Calculated properties

crystal; space group; system; observed; method; remark; result
PbCdF4; P4/mmm; -; -; PBE0; -; calculated lowest direct band-gap energy E_dir 5.922 eV
Cu2ClI; P3m1; -; -; PBEsol; -; "cell parameter a 3.989 Å; lattice parameter c 6.509 Å; density 5.358 g/cc; ⟨dNN⟩ 2.365 Å"
cobalt monoselenide; P63/mmc; -; -; PBE+rVV10L; doubtful; mean magnitude of the group velocity on the Fermi surface 3.195 10⁵ m/s
SnCuIn2; P4/mmm; -; -; WC; -; "density of states within about 0.2 eV of the Fermi energy 0.440 states/eV per atom; mean magnitude of the group velocity on the Fermi surface 8.015 10⁵ m/s"
SnSiGe2; P3m1; +3% (0001) biaxial strain, out-of-plane dimension fixed; -; PBE; -; "DOS at the Fermi level 0.074 states/eV per atom; elastic strain energy 19.22 meV atom⁻¹; mean in-plane stress (negative in compression) 3.683 GPa"
rhombohedral elemental bismuth; -; -; volume = 35.38 Å³/atom (diffraction); PW91; -; atomic volume 37 Å3/atom
Y2LuLaO6; I-42m; -; -; HSE03; -; calculated lowest direct band-gap energy E_dir 4.006 eV
Mn2P2S3Se3; R3; biaxially strained by +0.5% in the (0001) plane; -; r2SCAN+rVV10; -; net spin moment 0.0 μ_B/atom
GaIn2P3; Cm; atomic ordering with Cm symmetry; -; MACE-MPA-0 (machine-learned potential); -; atomic volume 25 Å3/atom
Pb3ZrTi2O9; Pm; +1.5% biaxial strain in the (001) plane; -; optB88-vdW; -; calculated band-gap energy 2.1 eV
γ-lithium metaaluminate; -; biaxially strained by +1.6% in the (001) plane; -; LDA; -; hole effective mass mh* harmonically averaged over directions 2.524 m₀
lanthanum trifluoride; P-3m1; pressurized to 12 GPa; LaF3 (P-3c1) at ambient pressure: band gap = 10.0 eV (approximate); HSE06@PBE; doubtful: the result may have an error that comes from the set-up or the analysis; calculated lowest direct band-gap energy E_dir 10.64 eV